When orthorhombic MgGeN2 [Pna21] (+2% biaxial strain in the (100) plane) is calculated with r²SCAN, the calculated smallest direct gap is 3.318 eV. In experiments on MgGeN2 (Pna21), the band gap is 4.28 eV (film, optical transmittance).
When Cs2FCl [R-3m] is calculated with GGA-PBEsol, the calculated smallest direct gap is 5.071 eV.
We ran r²SCAN on FeSb2 [Pnnm, orthorhombic] (remark: doubtful: the gap is so narrow that the bands may be crossed or inverted) and found that its calculated smallest direct gap is 0.373 eV. Measurements on it find a smallest direct gap of 0.13 eV (marcasite, optical conductivity).
When ordered Ga0.5Al0.5As [P3m1, trigonal] (under biaxial strain of +4.5% in the (0001) plane, other dimensions fixed) is calculated with GGA-PBEsol, the calculated smallest direct gap is 0.236 eV.
We ran PBEsol0 on AlCoMnNb [F-43m, cubic] (under biaxial strain of -1.5% in the (001) plane, other dimensions fixed) (remark: doubtful: the step to a band edge, which was taken from another method's bands, may not hold here) and found that its calculated smallest direct gap is 1.835 eV.
We ran r2SCAN+D3(BJ)-ATM on Ga3InTe2Se2 [P3m1, trigonal] (uniaxially strained by +2% along [0001], zero transverse strain) and found that its calculated smallest direct gap is 0.602 eV.
When Au3K3Sb2 [R-3m, rhombohedral] (+0.75% strain applied along the [0001] axis) is calculated with HSE06@PBE, the calculated smallest direct gap is 1.613 eV.
We ran HSE06@PBE on Al2O3 [C2/m, monoclinic] (keeping the Ga2O3 lattice) and found that its calculated smallest direct gap is 5.308 eV. Experiment gives unstrained Al2O3 (R-3c) a band gap of 8.8 eV.
When rock-salt SnS [Fm-3m, cubic] (under biaxial strain of +2% in the (001) plane, other dimensions fixed) is calculated with mBJ+SOC (remark: doubtful: the gap is so narrow that the bands may be crossed or inverted), the calculated smallest direct gap is 0.102 eV. As measured, unstrained SnS (alpha-SnS, orthorhombic Pnma) has a smallest direct gap of 1.39 eV (single crystal, 27 K, spectroscopic ellipsometry).
When Sn3PbBa2O9 [P4/mmm, tetragonal] is calculated with GGA-PBEsol, the calculated smallest direct gap is 1.515 eV.
When an atomically thin sheet of LiO4Br is calculated with PBE0@PBE, the calculated smallest direct gap is 6.760 eV.
We ran PBE0@PBE on Ga4Te3S [P3m1] (-3% biaxial strain in the (0001) plane) and found that its calculated smallest direct gap is 1.876 eV.
We ran GGA-PBE on 2D layered Cs3Sb2I9 and found that its calculated smallest direct gap is 1.566 eV.
When CdCsF3 [Pm-3m, cubic] is calculated with HSEsol, the calculated smallest direct gap is 6.960 eV.
When NbBiBa2O6 [Pmm2, orthorhombic] is calculated with MS2, the calculated smallest direct gap is 2.356 eV. Experiment gives NbBiBa2O6 (double perovskite, R-3) a smallest direct gap of 3.24 eV (film, UV-vis transmission and reflection).
When Ga2BAs3 [P3m1, trigonal] is calculated with GGA-PBE, the calculated smallest direct gap is 0.161 eV.
We ran HSEsol on TaY2AsO8 [Cm, monoclinic] and found that its calculated smallest direct gap is 4.757 eV.
When Na2Bi2SO3 [Imm2] is calculated with r2SCAN+D3(BJ), the calculated smallest direct gap is 1.905 eV.
We ran GGA-PBEsol on TeSO6 [R-3, rhombohedral] (P = 3 GPa) and found that its calculated smallest direct gap is 1.578 eV.
When VInC2 [R3m, rhombohedral] (+3% (11-20) biaxial strain) is calculated with GGA-PBEsol, the calculated smallest direct gap is 1.097 eV.
When MgCl2 [P42/mnm, tetragonal] (under biaxial strain of +2% in the (001) plane, other dimensions fixed) is calculated with GW (G₀W₀@LDA), the calculated smallest direct gap is 6.963 eV. In the lab, unstrained MgCl2 (R-3m) shows a band gap of 9.2 eV.
We ran rev-vdW-DF2 on Ge2SbGaS5 [P3m1] and found that its calculated smallest direct gap is 0.541 eV.
We ran HSE on Al2GaB2As5 [Imm2, orthorhombic] (-1% strain applied along the [100] axis) and found that its calculated smallest direct gap is 1.189 eV.
When ZrGeSi4N8 [I-4, tetragonal] is calculated with PBE0, the calculated smallest direct gap is 4.393 eV.
When Ga6P5As [P3m1, trigonal] is calculated with HSE06@PBE, the calculated smallest direct gap is 2.117 eV.
We ran HSE on an atomically thin sheet of PtZrS4 (+1.6% uniaxial strain along the shortest lattice vector) and found that its calculated smallest direct gap is 2.065 eV.
We ran HSE06@PBE on ordered Hf0.25Zr0.75O2 [P-4m2, tetragonal] and found that its calculated smallest direct gap is 6.141 eV.
We ran GW (G₀W₀@PBE) on InScO3 [P63/mmc] (on the lattice of InGaO3) and found that its calculated smallest direct gap is 4.382 eV.
We ran HSE on SnZrSrBaO6 [F-43m, cubic] (+2% (001) biaxial strain) and found that its calculated smallest direct gap is 6.129 eV.
We ran r2SCAN0 on TaScBa2O6 [P4/mmm, tetragonal] and found that its calculated smallest direct gap is 3.529 eV. Experimentally, TaScBa2O6 (Fm-3m) has a band gap of 4.66 eV (powder, diffuse reflectance).
When ScInZn3O6 [R3m, rhombohedral] is calculated with r²SCAN, the calculated smallest direct gap is 1.842 eV.
When ordered In0.5Al0.5P [P-4m2, tetragonal] (-0.5% (001) biaxial strain) is calculated with GGA-PBE, the calculated smallest direct gap is 1.584 eV. When In0.5Al0.5P (alloy, F-43m) is measured, the smallest direct gap is 2.61 eV (film, 6e+17 carriers per cm³, p-type cladding layer in laser structure, photoreflectance).